GGA-PBEsol run on wurtzite boron monophosphide, at 7.5 GPa (remark: without LO-TO splitting) finished: highest phonon wavenumber at q = 0 (without LO–TO splitting) = 841 cm⁻¹; vs experimental value: BP (zinc blende, F-43m) at ambient pressure: highest zone-centre phonon 794 cm⁻¹ (300 K, Raman scattering)